Calculated properties

Task: estimate the DFT-HSE06 result for As4Ga4HgS in R3m.
Answer: heat of formation -0.4 eV per atom

Q: What does DFT-r2SCAN give for the (10-10) surface of Pd3SrZn2 in P6/mmm?
A: The surface energy γ is 1.2 J m-2.

Q: What does DFT-r2SCAN give for MgCuSn in F-43m?
A: The crystal density is 5.82 g/cm^3, the decomposition energy (negative if stable) is -33 meV per atom, the E_coh is 3.14 eV per atom and the D(E_F) is 0.33 per eV per atom.

Task: estimate the DFT-r2SCAN result for O12Ru2Y5 in C2/m.
Answer: shear modulus 74 GPa and Young's modulus of elasticity 195 GPa

Q: What does DFT-r2SCAN give for AlCuOTe in P4/nmm?
A: The average interband ε_2 from 800 to 2500 nm is 9.1, the spectrally averaged (700–1350 nm) volume-normalised absorption of a small nanosphere in water is 11.2 μm² per μm³ and the spectrally averaged (400–700 nm) volume-normalised absorption of a small nanosphere in water is 22.0 μm² per μm³.

Task: estimate the DFT-r2SCAN result for HoFe2Si2 in I4/mmm (remark: 4f moments left out).
Answer: magnetic moment per atom 1.0 Bohr magnetons per atom

Task: estimate the DFT-r2SCAN result for CdSe4Zn3 in P-43m.
Answer: electron effective mass 0.12 m₀

Task: estimate the G0W0 with the Bethe-Salpeter equation (from r²SCAN) result for β′-MoO3.
Answer: calculated G0W0+BSE optical gap 2.72 eV, lowest direct exciton energy (G0W0+BSE) 2.72 eV and calculated exciton binding energy included in the optical gap 0.36 eV
Measurements on MoO3 (orthorhombic alpha-MoO3, Pnma) find a band gap of 3.2 eV.